DFT results

LAK gives GaLiO₂ (space group P4/mmm) (ε_[001] = +0.8%, uniaxial) a volume of 9 Å³/atom. As measured, unstrained GaLiO2 (Pna21) has a volume of 10.75 Å³/atom (diffraction).

rev-vdW-DF2 gives Sn₄Ag₂HfCa (space group P4/mmm) (remark: doubtful) a density of states within about 0.2 eV of the Fermi level of 0.446 states/eV per atom.

DFT-LDA gives a sheet of LiCuBr2 (+1% uniaxial strain in its plane, at right angles to a shortest lattice vector, other dimensions held) (remark: doubtful: the reference from which the result counts may be unsound) an ionization energy of 5.7 eV.

MACE-MPA-0 (machine-learned potential) predicts that B₂Al₄PAs₅ (space group Cm) has a lowest optical phonon at the zone centre (negative if imaginary) of 76.29 cm⁻¹.

DFT (PBEsol) predicts that NbWSe₂Te₂ (space group P3m1) (remark: doubtful: it includes the strain energy of another functional's geometry) has a formation energy of -0.5 eV/atom.

DFT (PBE) gives AuCsSe (space group Cmcm) a volume of 40 Å³/atom. Measurements on AuCsSe (Cmcm) find a volume of 35.34 Å³/atom (diffraction).

PET-OMAD-S (machine-learned potential) predicts that Pb₃Si₅ (space group Amm2) (+3.6% shear, axes [001] and [010]) has an energy relative to the unstrained cell of 2.282 meV/atom and a shear stress of 0.786 GPa.

DFT (PBEsol) predicts that Si2N2O (space group Cmc21) (+1.2% uniaxial strain along [100]) has a mean electron effective mass of 0.62 m_e.